According to vdW-DF-C09, ilmenite-type lithium metaniobate has a volume per atom of 11 Å^3/atom. In experiments on it, the volume is 11.26 Å³/atom (diffraction).
According to r²SCAN+D4, C18H4Cl4As4S4 (P-1) (+1.5% [001] uniaxial strain) (remark: doubtful) has a hole effective mass (harmonic mean over directions) of 2.468 mₑ.
At the optB88-vdW level, IrPdGe2Si2 (R-3m) (remark: doubtful: it includes the strain energy of another functional's geometry) shows an enthalpy of formation of -0.1 eV atom⁻¹.
At the r²SCAN+D3(BJ) level, C10H12O8 (P-1) (at 1.5 GPa) (remark: without LO-TO splitting) shows a highest-frequency Γ mode without LO–TO splitting of 3230 cm^-1.
At the PBEsol level, LiAlSe2 (I-42d) (-2.4% uniaxial strain along [100], other dimensions held) shows an electron band mass of 0.39 mₑ.
According to PBEsol, TiNbC (P3m1) (P3m1 ordering, 50% unlike pairs) has a volume per atom of 13 Å^3/atom.
According to WC, ordered Sn0.5Si0.5O2 (P4122) has a calculated band gap of 2.8 eV.
According to TPSS, Cu2SnSb (P-6m2) has an electronic density of states near the Fermi level (within about 0.2 eV) of 0.387 states/eV per atom.
At the r²SCAN+SOC level, ZrSe (P63/mmc) shows a calculated band gap of 0.0 eV.
According to PBEsol, Sc3Y2Ga2N7 (R3m) (biaxially strained by +1.2% in the (0001) plane) has a volume per atom of 12 Å^3/atom.
At the rev-vdW-DF2 level, Hf2VSe4Te2 (Cm) shows an electronic density of states near the Fermi level (within about 0.2 eV) of 0.434 states/eV per atom, a spin polarization near E_F of 66.00 % and a highest spin magnetic moment among all atomic sites of 1.379 μB.
According to rigid-ion Morse (force field), high-pressure clinoenstatite (magnesium metasilicate) (C2/c) (biaxially strained by +2% in the (100) plane) has a mean biaxial stress (tension positive) of 3.718 GPa.
According to HSEsol, Y3Ni4As4 (Immm) has a calculated band gap of 0.0 eV.
At the LDA level, tricopper nitride (Cu3N) (Pm-3m) (applied [001]–[110] shear of +5.4%) shows an E(ε) − E(0) of 2.259 meV atom⁻¹ and a σ_shear of 1.022 GPa.
According to r²SCAN+rVV10, Ta2NbWSe8 (Pmm2) (biaxially strained by +1.5% in the (010) plane) has an electronic density of states near the Fermi level (within about 0.4 eV) of 0.534 states/eV per atom, an E(ε) − E(0) of 6.372 meV atom⁻¹ and a mean biaxial stress (tension positive) of 3.119 GPa.
At the HSE06 level, CdMoN2 (P63mc) shows an electronic density of states near the Fermi level (within about 0.2 eV) of 0.093 states/eV per atom.